Calculated properties

| Compound | Symmetry | Case | observed | Functional | Result |
|---|---|---|---|---|---|
| Hg$_3$SO$_4$ | No. 11 | - | - | HSE06 | calculated direct gap E$_g$^dir 2.21 eV |
| potassium platinum boride (K$_2$Pt$_2$B) | No. 227 | - | - | GGA-PBEsol | cell volume per atom 21.4 Å3/atom |
| CuIn$_2$S$_3$I | No. 8 | - | - | r2SCAN+rVV10 | density 4.82 g/cm³; E$_{hull}$ (compound itself excluded from the hull) 51 meV per atom; atomisation energy per atom 3.49 eV atom⁻¹ |
| Pb$_3$InS$_3$I | No. 156 | - | - | r2SCAN+rVV10 | calculated direct gap E$_g$^dir 0.71 eV |
| ThGe$_2$O$_6$ | No. 155 | - | - | GGA-PBEsol | cell volume per atom 11.4 Å3/atom |
| calcium tantalum nitride (CaTaN$_2$) | No. 194 | - | - | r²SCAN | width of the transparency window above the lowest plasmon 0.00 eV; width of the photon-energy interval showing hyperbolic behaviour 0.43 eV; CIELAB chroma 17; lightness index L* 52; CIELAB a* 10; CIELAB b* -14 |
| lithium aluminum chloride (LiAlCl$_4$) | No. 13 | - | - | LDA | TDDFT absorption depth at 30.4 nm 316.9 nm; TDDFT absorption depth at 58.4 nm 11.2 nm; TD-DFT reflectivity R at λ = 30.4 nm 0.38 %; TD-DFT reflectivity R at λ = 58.4 nm 10.9 %; α⁻¹(30.4 nm)/α⁻¹(58.4 nm) 28.3 |
| strontium gallium silicide (SrGaSi) | No. 187 | - | - | linear response in PBEsol | electron-phonon coupling strength 1.90 |
| Li$_5$B$_2$H$_2$ | No. 187 | - | - | r²SCAN | cell volume per atom 11.7 Å3/atom |
| Rb$_4$GeSi$_2$Te$_6$ | No. 1 | - | - | r²SCAN | E$_f$ -0.72 eV atom⁻¹ |
| potassium hafnium oxide (K$_2$HfO$_3$) | No. 63 | - | - | r²SCAN | calculated direct gap E$_g$^dir 4.20 eV |
| potassium lanthanum sulfide (KLaS$_2$) | No. 194 | - | - | r2SCAN+rVV10 | ε$_s$ 11.5 |
| barium copper oxide (BaCu$_2$O$_2$) | No. 141 | - | - | r2SCAN with independent particles and HSE06's gap, at long wavelengths | IPA birefringence Δn(0) in the static limit 0.025; long-wavelength refractive index (IPA) 2.24 |
| WB$_2$O$_6$ | No. 8 | - | - | at 0 K, PBEsol | max. clamped EO coefficient r$_{ij}$ 17.63 pm/V; max. n³r^S 90.8 pm/V; largest clamped electro-optic figure of merit n³r/ε with ε along the field 16.22 pm/V |
| HgZn2S3 | Cc | - | - | GW (G₀W₀@r2SCAN) | calculated band gap 2.30 eV |
| intermetallic Na$_2$CuAu$_3$ | No. 166 | - | - | linear response in PBEsol | electron-phonon coupling strength 0.20 |
| cesium niobium tungsten oxide (CsNbWO$_6$) | No. 9 | - | CsNbWO6 (alloy, Fd-3m): band gap 3.5 eV (diffuse reflectance) | HSE06 | calculated band gap 4.56 eV |
| magnesium platinum rhodium oxide (MgPtRh$_2$O$_6$) | No. 65 | - | - | r²SCAN | cell volume per atom 11.0 Å3/atom |
| PrPd5Zn2 | I4/mmm | - | - | GGA-PBEsol | shear modulus G 50 GPa; Young's modulus of elasticity 136 GPa |
| Sn2OF2 | P21/m | - | - | r2SCAN+rVV10 | magnetic moment 0.00 μ_B/atom |
| cadmium palladium fluoride (CdPdF$_4$) | No. 140 | temperature: 300 | - | Boltzmann equation in PET-MAD, on a structure that the potential relaxed and DFT didn't | direction-averaged lattice thermal conductivity at 300 K from the phonon BTE with a machine-learning interatomic potential 3.64 W/(m K); BTE-calculated κ$_{latt}$ in the direction of easiest heat flow at 300 K (ML interatomic potential) 4.29 W/(m K); min. principal κ$_L$ (300 K, BTE, MLIP) 3.31 W/(m K); anisotropy factor κ$_{lat}$(max)/κ$_{lat}$(min) at T = 300 K from the BTE with MLIP force constants 1.29; direction-averaged LTC in the isotopically pure limit at 300 K (MLP-based phonon BTE) 3.66 W/(m K); average phonon linewidth-to-frequency ratio at 300 K from the Boltzmann transport equation with a machine-learned interatomic potential 4.2 % |
| barium chromium arsenide (BaCr$_2$As$_2$) | No. 139 | - | ordered moment 1.88 μB (ThCr2Si2 type tetragonal, for Cr, 2 K, powder neutron diffraction) | r²SCAN | maximum local magnetic moment 3.17 μ_B; volume magnetization μ$_{0M}$ 0.00 T; magnitude of the spin polarisation of the Fermi-level density of states 0.0 %; min(E$_{non}$-FM) − E$_{FM}$ -134 meV per magnetic atom |
| titanium nickel hydride (Ti$_2$NiH$_2$) | No. 139 | - | - | r²SCAN | cell volume per atom 9.6 Å3/atom |
| MgGeAs | No. 63 | - | - | r²SCAN | minimum plasma energy over polarizations 1.56 eV; α$_{sol}$ (flat surface) 53 %; plasmonic figure of merit −ε′/ε″ at 555 nm 0.00; power reflection coefficient at 555 nm 29 %; luminous transmittance in daylight (10 nm film) 50 %; reflectance contrast between polarisations at 555 nm 22 points |